compound, space group, case, method, remark, result, experiment
In3GaAl4N6P2, Cm, -, r2SCAN meta-GGA, -, energy of mixing from Ga2Al2N3P and In2Al2N3P in the Cmm2 structure 16.38 meV/atom, -
Y2V2O7, Fd-3m, "palladium substituting for vanadium (Pd_V), 1 in 8", optB88-vdW, doubtful: it includes the strain energy of another functional's geometry, substitution energy 5.59 eV, -
IrSnTe4, C2/m, "(010) face, 6.1 Å film", optB88-vdW, doubtful: it includes the strain energy of another functional's geometry, surface energy 0.71 J/m2, -
NiAl4, I4/mmm, "(110) face, 7.8 Å film", DFT (PBEsol), -, work function 4.55 eV, -
Na16Ba6N, Im-3m, "neutral H interstitial, 46-atom cell", r2SCAN meta-GGA, -, largest shift of a host atom 0.246 Å, -
Ta2WN3, P3, "antimony substituting for tungsten (SbW), 1 in 6", HSE06 hybrid DFT, -, density of states within about 0.4 eV of the Fermi level 0.227 states/eV per atom, -
Ca2Rh2In7Sn, Pmm2, middle pair, HSE12s, doubtful: it includes the strain energy of another functional's geometry, interaction energy of the pair (negative for attraction) 0.168 eV, -
TaMoS3Se, R3m, "neutral antisite selenium on the sulfur sublattice (SeS) (site 2 of 3), 24-atom cell", rVV10, "doubtful: the cells may differ in a second way, such as a distortion that only some of them made, so their differences needn't come from the stated change", density of states within about 0.4 eV of the Fermi level 0.382 states/eV per atom, -
Ti5Sn3, P63/mcm, "yttrium substituting for titanium (YTi) (15-fold site), 1 in 20", r2SCAN+SOC, -, density of states within about 0.4 eV of the Fermi level 0.818 states/eV per atom, -
Ga2Al3N3P2, R3m, "Ge substituting for P (next to 1 Al and 3 Ga), 1 in 8", optB86b-vdW, -, density of states within about 0.4 eV of the Fermi level 0.113 states/eV per atom, -
KMgAgSe2, P2/c, -, PET-OMat-S (machine-learned potential), -, shear modulus (Hill average) 4.98 GPa; Young's modulus (Hill average) 13.51 GPa; highest zone-centre vibration of the computed cell 314.0 cm⁻¹; Poisson's ratio (Hill average) 0.355; longitudinal speed of sound in a polycrystal 2.430 km/s; transverse speed of sound in a polycrystal 1.151 km/s, -
InAl4N5, I-4, "(100) face, 10.6 Å film", HISS, -, calculated band gap 2.58 eV, "Al0.8In0.2N (alloy, P63mc): band gap = 4.44 eV (film, in the basal plane, 300 K, spectroscopic ellipsometry)"
ScV3B8, P6/mmm, -, HISS, -, density of states within about 0.4 eV of the Fermi level 0.239 states/eV per atom, -
cobalt distannide, I4/mcm, -, v2-sregTM, -, density of states within about 0.4 eV of the Fermi level 0.519 states/eV per atom, -
Ru7Rh2Pt, P-6m2, -, r2SCAN meta-GGA, -, lattice constant a 2.712 Å; lattice constant c 21.58 Å, -
Na2ZnPH, P21/m, -, HISS, -, calculated smallest direct gap 2.819 eV, -
Ba3Fe2SnO9, P4/mmm, "chromium substituting for iron (CrFe), 1 in 4", r2SCAN+rVV10, "doubtful: the run may have ended in a false, metastable or unconverged electronic or spin state", density of states within about 0.4 eV of the Fermi level 0.151 states/eV per atom; spin polarisation near the Fermi level 85.80 %; largest spin moment on one atom 3.802 μB, -
In5PAs2Sb2, Imm2, -, DFT (PBEsol), -, shear modulus (Hill average) 24.60 GPa; Young's modulus (Hill average) 63.61 GPa; Poisson's ratio (Hill average) 0.293; Vickers hardness (empirical estimate) 3.714 GPa; longitudinal speed of sound in a polycrystal 3.899 km/s; transverse speed of sound in a polycrystal 2.109 km/s, -
V5Al, Cmmm, -, r2SCAN+D3(BJ)-ATM, -, energy of formation -0.13 eV/atom, -
Pt8Sb, I4/mmm, -, r2SCAN meta-GGA, -, lattice constant a 8.426 Å; lattice constant c 4.002 Å, -
TaW3MoN5, P3m1, "neutral antisite tungsten on the molybdenum sublattice (WMo), 40-atom cell", DFT (PBEsol), -, density of states within about 0.4 eV of the Fermi level 0.443 states/eV per atom, -
La2Pd4InAl3, C222, "neutral antisite palladium on the aluminum sublattice (PdAl) (4-fold site), 30-atom cell", r2SCAN meta-GGA, -, mean outward shift of the defect site's first shell of neighbours 0.189 Å; largest shift of a host atom 0.192 Å, -
MnCu2TeO6, R3, "neutral antisite manganese on the tellurium sublattice (MnTe), 40-atom cell, from the pure elements", DFT (PBEsol), doubtful, defect formation energy -2.01 eV, -
TaAl, I41/amd, "(101) face, 10.7 Å film", HSE06 hybrid DFT, -, calculated band gap 0.00 eV, "bulk TaAl (phase not stated): band gap = 0 eV (metallic, no gap)"